Calculated properties

With r²SCAN, we obtain for Ta4PtP in P4/mcc a volume of 16.4 Å³ per atom.
With r²SCAN, we obtain for YAlSi in P-6m2 a volume of 20.1 Å³ per atom. In the lab, YAlSi (Cmcm) shows a volume of 19.57 Å³/atom (diffraction).
Calculations on Co4RuBe20Al4Si in R3m with r²SCAN yield a volume of 8.9 Å³ per atom.
With r²SCAN, we obtain for CuTa2O6 in Pbcn a volume of 11.2 Å³ per atom.